First-principles data

C18H14O2Se2 in No. 2, -1.5% biaxial strain parallel to (010) by r2SCAN+D3(BJ) → a 3.805 Å, cell parameter along the b axis 10.10 Å, c-axis lattice parameter 10.63 Å, mass per unit volume 1.868 g/cm^3, ⟨d_NN⟩ 1.174 Å, shortest center-to-vertex distance in the C coordination polyhedron 1.083 Å
C2N4O4Te3 in No. 15, +2% uniaxial deformation along [100] by HSE06+D3 → a 14.62 Å, cell parameter along the b axis 9.122 Å, c-axis lattice parameter 9.235 Å, mass per unit volume 3.525 g/cm^3, ⟨d_NN⟩ 1.506 Å, shortest center-to-vertex distance in the N coordination polyhedron 1.226 Å
YScCu2O4 in No. 164, -2.4% biaxial strain parallel to (0001) by r2SCAN → a 3.302 Å, c-axis lattice parameter 11.55 Å, mass per unit volume 4.945 g/cm^3, ⟨d_NN⟩ 1.914 Å, shortest center-to-vertex distance in the Y coordination polyhedron 2.222 Å, longest center-to-vertex distance in the Y coordination polyhedron 2.222 Å
HfTi4MoSi4 in No. 83 by r2SCAN → a 6.707 Å, c-axis lattice parameter 3.412 Å, mass per unit volume 6.255 g/cm^3, ⟨d_NN⟩ 2.507 Å
SrSmNi2O5 in No. 51 by PBE+U → a 7.766 Å, cell parameter along the b axis 3.883 Å, c-axis lattice parameter 7.607 Å
potassium hexabromoplatinate (K2PtBr6) in No. 128, +1.5% biaxial strain parallel to (001) by PBEsol → a 7.155 Å, c-axis lattice parameter 10.57 Å, mass per unit volume 4.620 g/cm^3, ⟨d_NN⟩ 2.680 Å, shortest center-to-vertex distance in the Br coordination polyhedron 2.472 Å, longest center-to-vertex distance in the Br coordination polyhedron 2.475 Å [experiment: unstrained K2PtBr6 (Fm-3m): density 4.54 g/cm³]
Ni2CoGaO6 in No. 146, +3% biaxial strain parallel to (0001) by r2SCAN → a 5.012 Å, c-axis lattice parameter 12.88 Å, mass per unit volume 6.080 g/cm^3, ⟨d_NN⟩ 1.923 Å, shortest center-to-vertex distance in the Ni coordination polyhedron 1.904 Å, longest center-to-vertex distance in the Ni coordination polyhedron 2.083 Å
C3H5NS2 in No. 2, under an applied pressure of 4.5 GPa by HSE06+D3 → a 5.053 Å, cell parameter along the b axis 5.993 Å, c-axis lattice parameter 7.148 Å, mass per unit volume 1.952 g/cm^3, ⟨d_NN⟩ 1.207 Å, shortest center-to-vertex distance in the S coordination polyhedron 1.659 Å [experiment: C3H5NS2 (P-1): a = 5.484, b = 6.5, c = 7.676 Å (single crystal, 150 K, single-crystal diffraction, on the paper's own axes)]
ZrSe3 in Cmcm, at 4.5 GPa by r2SCAN+D3(BJ) → a 5.281 Å, cell parameter along the b axis 18.25 Å, c-axis lattice parameter 3.692 Å, mass per unit volume 6.127 g/cm^3, ⟨d_NN⟩ 2.534 Å, first-shell ⟨d⟩ at the Se site 2.624 Å
YRuPO in No. 129, -0.5% biaxial strain parallel to (001) by r2SCAN → a 3.945 Å, c-axis lattice parameter 7.978 Å, mass per unit volume 6.338 g/cm^3, ⟨d_NN⟩ 2.275 Å, shortest center-to-vertex distance in the Ru coordination polyhedron 2.306 Å, longest center-to-vertex distance in the Ru coordination polyhedron 2.306 Å
Co3Au3In2 in Pm by PBEsol → a 4.858 Å, cell parameter along the b axis 4.492 Å, c-axis lattice parameter 5.608 Å, mass per unit volume 13.54 g/cm^3, ⟨d_NN⟩ 2.663 Å, lattice angle β of the conventional cell 91.75 degrees
GePbC2 in No. 156 by r2SCAN+rVV10 → a 3.287 Å, c-axis lattice parameter 26.03 Å, mass per unit volume 8.288 g/cm^3, ⟨d_NN⟩ 2.004 Å